First-principles data

| Crystal | Space group | System | Theory | Remark | Result | observed |
|---|---|---|---|---|---|---|
| orthorhombic ordered In0.5Al0.5Cl2 | P2_12_12_1, No. 19 | - | hybrid DFT (HSE06) | - | calculated band gap 4.84 eV | - |
| wurtz-stannite Li2CdSiS4 | - | - | hybrid DFT (HSE06) | - | calculated least direct gap 3.90 eV | band gap = 3.76 eV (orthorhombic) |
| orthorhombic CaTi4O6 | Cmcm, No. 63 | (0 0 1) slab | DFT (r2SCAN) | - | surface energy 1.36 J/m² | - |
| tetragonal MnTiN2 | P4/mmm, No. 123 | (0 0 1) slab | RPBE | - | adsorption energy of H by RPBE -0.13 eV; adsorption energy of OH by RPBE -0.31 eV; adsorption energy of H less that of OH by RPBE 0.18 eV | - |
| monoclinic Sc13Hf15N29 | Cm, No. 8 | - | r2SCAN+rVV10 | - | density 9.24 g/cm³; energy above competing phases 9 meV/atom; cohesive energy 7.32 eV/atom; states at Fermi level 0.19 per eV per atom | - |
| rhombohedral Th2CBi2 | R-3m, No. 166 | - | r2SCAN+rVV10 | - | volume 28.0 Å³ per atom | - |
| Li3Ru17 | P-6m2 | - | DFT (r2SCAN) | - | formation energy 0.04 eV per atom | - |
| CdZn3O4 | Cmcm | - | DFT (r2SCAN) | - | density 5.78 g/cm³; energy above competing phases 55 meV/atom; cohesive energy 3.57 eV/atom | - |
| pyrochlore La2Ce2O7 | - | pH: 7 | a Pourbaix diagram (r2SCAN+rVV10, with tabulated energies of ions and oxides) | - | driving force to decompose in water at pH 7 and 1.23 V 0.22 eV per atom; share of its atoms other than O and H that dissolve or leave as gas at pH 7 and 1.23 V 50 %; volume of the solids with oxygen that it turns into at pH 7 and 1.23 V, over its own 0.5 | - |
| monoclinic Sr2HfTiO6 | P2_1/c, No. 14 | (0 0 1) slab | DFT (r2SCAN) | - | surface energy 1.30 J/m² | - |
| monoclinic Sr6Ru5O18 | P2_1/c, No. 14 | - | DFT (r2SCAN) | - | density 6.05 g/cm³; energy above competing phases 3 meV/atom; cohesive energy 5.30 eV/atom; states at Fermi level 0.10 per eV per atom | - |
| rhombohedral Bi2MgTiO6 | R3, No. 146 | (02-21) slab | DFT (r2SCAN) | perhaps lowered by a distortion | surface energy 0.92 J/m² | - |